{"compound": "TiNbCuAl5", "space_group": "P4/mmm", "system": "Ta dopant on a Nb site, 1 in every 4 substituted", "method": "optB88-vdW", "remark": "doubtful: it includes the strain energy of another functional's geometry", "energy of substitution [eV]": 0.32}
{"compound": "HfZrSe2S2", "system": "sheet", "method": "HSE06", "calculated band gap [eV]": 1.16}
{"compound": "NiGe", "space_group": "Pmmn", "system": "(010) face, 5.0 Å thick layer", "method": "r2SCAN", "calculated band gap [eV]": 0.00}
{"compound": "ordered InSe0.75S0.25", "space_group": "R3m", "method": "PBE+D3(BJ)", "electron band mass [m0]": 0.07}
{"compound": "NbN", "space_group": "Amm2", "system": "Ta substituting for Nb, under -1.2% of biaxial strain in the (10-10) plane, 12.5% Ta", "method": "PBE", "unit-cell edge length a [angstrom]": 2.846, "lattice parameter b [angstrom]": 2.924, "unit cell dimension c [angstrom]": 5.162, "mean distance between the dopant and its 6 nearest neighbours [angstrom]": 2.211, "change in average atomic volume [%]": -0.030}
{"compound": "Cs4HfZrI7Br5", "space_group": "P1", "method": "PBEsol", "E_f [eV per atom]": -1.62}
{"compound": "YTaO4", "space_group": "P21", "system": "N dopant on an O site (site 2 of 4), 1 in every 16 substituted", "method": "PBEsol", "net μ_spin per cell [μ_B]": 1, "maximum site-projected spin moment [μ_B]": 0.729}
{"compound": "NiCu3", "space_group": "Pmmm", "system": "(110) surface, 6.1 Å film", "method": "PET-OMat-S (machine-learned potential)", "surface energy σ [J/m^2]": 1.60}
{"compound": "ZrTa", "space_group": "Cmmm", "system": "(010) face, 11.9 Å thick layer", "method": "r2SCAN+D3(BJ)-ATM+SOC", "total DOS at the Fermi energy [states/eV per atom]": 1.400}
{"compound": "beta-GaSe", "system": "sheet, number of layers: 3", "method": "PBE+D3(BJ)", "E_vac − E_VBM [eV]": 5.30, "measured": "GaSe (P-6m2): ionisation energy 5.4 eV (ultraviolet photoemission in ultrahigh vacuum)"}
{"compound": "HfSe2", "system": "neutral Se vacancy in a sheet, simulation box of 36 atoms", "method": "LDA", "remark": "doubtful", "net μ_spin per cell [μ_B]": 0.076}
{"compound": "LaCu2InO4", "space_group": "C2/m", "method": "LDA", "calculated band gap [eV]": 0.92}